First-principles data

r2SCAN run on ordered Hf0.5Zr1.5P in No. 107, lattice parameters set to HfTi3P2 values finished: mean density of states in a window of roughly ±0.2 eV centred on E_F = 0.430 states/eV per atom, Drude plasma energy ħω_p averaged over directions = 4.947 eV, free-carrier plasma energy in the ab plane = 5.293 eV, free-carrier plasma energy in the c direction = 4.170 eV, (ρλ)_avg over directions = 12.42 10⁻¹⁶ Ω m², basal-plane ρλ = 11.60 10⁻¹⁶ Ω m²
HSE06 run on Zr5Cd in No. 123 finished: mean density of states in a window of roughly ±0.2 eV centred on E_F = 0.927 states/eV per atom
LDA (VWN) run on ScHfN in No. 187 finished: mean density of states in a window of roughly ±0.2 eV centred on E_F = 0.391 states/eV per atom
AM05 run on TiRuCoP2 in No. 119, lattice parameters set to ScRuCoP2 values finished: mean density of states in a window of roughly ±0.2 eV centred on E_F = 0.640 states/eV per atom
r2SCAN run on W5Al in No. 123, lattice parameters set to Cr5Al values finished: mean density of states in a window of roughly ±0.2 eV centred on E_F = 0.706 states/eV per atom
MS0 run on NbTaW in No. 74 finished: mean density of states in a window of roughly ±0.2 eV centred on E_F = 0.402 states/eV per atom
AM05 run on CdBi3N in No. 221 finished: mean density of states in a window of roughly ±0.2 eV centred on E_F = 0.556 states/eV per atom
N12-SX run on LaRhAl5 in P4/mmm finished: mean density of states in a window of roughly ±0.2 eV centred on E_F = 0.200 states/eV per atom
rev-vdW-DF2 run on YTi2N3 in No. 164 finished: mean density of states in a window of roughly ±0.2 eV centred on E_F = 0.349 states/eV per atom
r2SCAN+rVV10 run on TiMoSe3Te in No. 156 finished: mean density of states in a window of roughly ±0.2 eV centred on E_F = 0.357 states/eV per atom
TM run on L12 Fe3Pt in Pm-3m, +2.4% biaxial strain in the (110) plane, other dimensions held finished: mean density of states in a window of roughly ±0.2 eV centred on E_F = 1.020 states/eV per atom, average Fermi velocity = 3.110 10⁵ m/s, spin polarization near the Fermi level = -69.41 %, maximum site-projected spin moment = 2.827 μB, energy difference ΔE with respect to the unstrained lattice = 16.49 meV atom⁻¹, half-trace of the in-plane stress tensor (compression negative) = 8.328 GPa; vs experimental value: unstrained Fe3Pt (ordered fcc, Pm-3m): ordered moment 2.7 μB (for Fe)
PBEsol run on LaAg3Al in No. 8 finished: mean density of states in a window of roughly ±0.2 eV centred on E_F = 0.501 states/eV per atom, Voigt–Reuss–Hill shear modulus = 14.52 GPa, modulus of elasticity (Hill average) = 40.94 GPa, Drude plasma energy ħω_p averaged over directions = 4.172 eV, (ρλ)_avg over directions = 15.88 10⁻¹⁶ Ω m², Poisson's ratio (Hill) = 0.409
MS-PBEl run on RuRh2In in No. 225 finished: mean density of states in a window of roughly ±0.2 eV centred on E_F = 1.248 states/eV per atom, average Fermi velocity = 2.146 10⁵ m/s, spin polarization near the Fermi level = -62.85 %, maximum site-projected spin moment = 2.133 μB
MS0 run on Au2Mg3 in No. 166, lattice parameters set to Au2Ag3 values finished: mean density of states in a window of roughly ±0.2 eV centred on E_F = 0.315 states/eV per atom
PBEsol+SOC run on La3CAs in No. 221, lattice parameters set to La3CSb values finished: mean density of states in a window of roughly ±0.2 eV centred on E_F = 0.775 states/eV per atom
HSE06 run on Nb2GaC in No. 166 finished: mean density of states in a window of roughly ±0.2 eV centred on E_F = 0.349 states/eV per atom, average Fermi velocity = 5.986 10⁵ m/s
optB88-vdW run on IrRh3 in No. 139 finished: mean density of states in a window of roughly ±0.2 eV centred on E_F = 1.252 states/eV per atom, average Fermi velocity = 4.795 10⁵ m/s
optB86b-vdW run on Ti3PtZn2 in No. 164 finished: mean density of states in a window of roughly ±0.2 eV centred on E_F = 1.150 states/eV per atom
HSE06 run on CaCd2Ag2 in No. 139, lattice parameters set to CaAu2Ag2 values finished: mean density of states in a window of roughly ±0.2 eV centred on E_F = 0.396 states/eV per atom
HSE06 run on YCuMnGe2 in No. 119 finished: mean density of states in a window of roughly ±0.2 eV centred on E_F = 0.306 states/eV per atom, spin polarization near the Fermi level = -45.51 %, Voigt–Reuss–Hill shear modulus = 51.86 GPa, modulus of elasticity (Hill average) = 130.1 GPa, elastic tensor component C11 = 160.5 GPa, elastic tensor component C12 = 41.41 GPa
r2SCAN run on Al2TaC3 in No. 164, (10-10) biaxial strain, ε_∥ = +2%, ε_⊥ = 0 finished: mean density of states in a window of roughly ±0.2 eV centred on E_F = 0.278 states/eV per atom, energy difference ΔE with respect to the unstrained lattice = 13.69 meV atom⁻¹, half-trace of the in-plane stress tensor (compression negative) = 10.18 GPa
HSE06 run on LaPt4Al3 in No. 166, under biaxial strain of +0.75% in the (11-20) plane finished: mean density of states in a window of roughly ±0.2 eV centred on E_F = 0.235 states/eV per atom, energy difference ΔE with respect to the unstrained lattice = 1.278 meV atom⁻¹, half-trace of the in-plane stress tensor (compression negative) = 1.506 GPa
PBEsol run on Sr2Cr3As2O2 in No. 119, under biaxial strain of -1% in the (001) plane finished: mean density of states in a window of roughly ±0.2 eV centred on E_F = 0.554 states/eV per atom, spin polarization near the Fermi level = 49.45 %, maximum site-projected spin moment = 2.686 μB, energy difference ΔE with respect to the unstrained lattice = 1.717 meV atom⁻¹, half-trace of the in-plane stress tensor (compression negative) = -1.380 GPa; vs experimental value: unstrained Sr2Cr3As2O2 (I4/mmm): ordered moment 2.68 μB (for Cr, neutron powder diffraction)
r2SCAN-L run on TaRu2Al in No. 119 finished: mean density of states in a window of roughly ±0.2 eV centred on E_F = 0.559 states/eV per atom, average Fermi velocity = 4.028 10⁵ m/s
GAM run on Co4AlIn2Ge in No. 47, (001) biaxial strain, ε_∥ = +4.5%, ε_⊥ = 0 finished: mean density of states in a window of roughly ±0.2 eV centred on E_F = 1.013 states/eV per atom, spin polarization near the Fermi level = -53.92 %, maximum site-projected spin moment = 0.974 μB, energy difference ΔE with respect to the unstrained lattice = 49.85 meV atom⁻¹, half-trace of the in-plane stress tensor (compression negative) = 11.45 GPa
optB88-vdW run on AuIn2 in No. 123, lattice parameters set to PdIn2 values finished: mean density of states in a window of roughly ±0.2 eV centred on E_F = 0.299 states/eV per atom
vdW-DF2 run on TiZn2Ga in No. 123 finished: mean density of states in a window of roughly ±0.2 eV centred on E_F = 0.444 states/eV per atom, average Fermi velocity = 4.566 10⁵ m/s, Voigt–Reuss–Hill shear modulus = 47.64 GPa, modulus of elasticity (Hill average) = 118.7 GPa, elastic tensor component C11 = 135.3 GPa, elastic tensor component C12 = 59.93 GPa
optB88-vdW run on SrZnGaN in No. 129 (remark: doubtful) finished: mean density of states in a window of roughly ±0.2 eV centred on E_F = 0.274 states/eV per atom
rMS-RPBEl run on NbW in No. 221 finished: mean density of states in a window of roughly ±0.2 eV centred on E_F = 0.614 states/eV per atom, average Fermi velocity = 7.950 10⁵ m/s, total energy with respect to the Cmmm structure = 4.48 meV atom⁻¹
r2SCAN+rVV10 run on NiInSn in No. 46 (remark: doubtful) finished: mean density of states in a window of roughly ±0.2 eV centred on E_F = 0.471 states/eV per atom
AM05 run on Ta2Co3Cu in No. 166 finished: mean density of states in a window of roughly ±0.2 eV centred on E_F = 1.064 states/eV per atom
TPSS run on Be5Cu in F-43m finished: mean density of states in a window of roughly ±0.2 eV centred on E_F = 0.156 states/eV per atom